DFT results

| Compound | Symmetry | Case | Method | Remark | Result | expt. |
|---|---|---|---|---|---|---|
| trigonal CsInBiH | P3m1, No. 156 | - | DFT-HSE06 | doubtful | calculated minimum direct energy gap 0.492 eV | - |
| trigonal ScAlSi2 | P-3m1, No. 164 | - | r2SCAN-L | doubtful: it includes the strain energy of another functional's geometry | formation energy from the elements -0.32 eV per atom | - |
| rhombohedral SrSnZr2O6 | R3, No. 146 | - | MACE-MPA-0 (machine-learned potential) | - | G_Hill 25.42 GPa; Hill-averaged Young's modulus 67.26 GPa; elastic stiffness c11 150.2 GPa; elastic stiffness c12 88.28 GPa; elastic stiffness c13 49.96 GPa; elastic stiffness c33 46.57 GPa | - |
| Mo2FeB2 | P4/mbm | +1.6% biaxial strain in the (110) plane | mBEEF | - | magnetic moment per atom 0.45 Bohr magnetons per atom | - |
| Sn2Cd2S3Se | Pmm2 | - | DFT-PBEsol | without LO-TO splitting | top zone-centre optical mode 252 cm^-1 | - |
| triclinic Cu2ZnCdGa2S6 | P1, No. 1 | ε_biax = +2.4% in the (001) plane | DFT-HSE06 | doubtful: two programs disagree under PBEsol | E(ε) − E(0) 10.29 meV atom⁻¹ | - |
| trigonal Pb7Bi2 | P-31m, No. 162 | ε_biax = -0.8% in the (0001) plane | PET-OMAD-S (machine-learned potential) | - | E(ε) − E(0) 0.736 meV atom⁻¹; average in-plane stress (tensile positive) -0.499 GPa | - |
| hexagonal Ga4Se3S | P63mc, No. 186 | +2.4% strain applied along the [1-100] axis | rev-vdW-DF2 | - | atomic volume 24.5 Å³ per atom | - |
| tetragonal B2PN | I-42d, No. 122 | - | DFT-HSE06 | - | formation energy from the elements -0.48 eV per atom | - |
| tetragonal NiPdSi | P4/nmm, No. 129 | - | DFT-PBEsol | - | atomic volume 13.6 Å³ per atom | - |
| cubic Mg7Sn | Fm-3m, No. 225 | ε_biax = +2% in the (001) plane | DFT-PBEsol | - | density of states N(E) averaged over approximately EF ± 0.2 eV 0.401 states/eV per atom; E(ε) − E(0) 3.612 meV atom⁻¹; average in-plane stress (tensile positive) 1.042 GPa | - |
| orthorhombic SnBr2 | Pnma, No. 62 | - | TASK | - | calculated minimum direct energy gap 3.612 eV | band gap = 3.4 eV (powder, 300 K, diffuse reflectance) |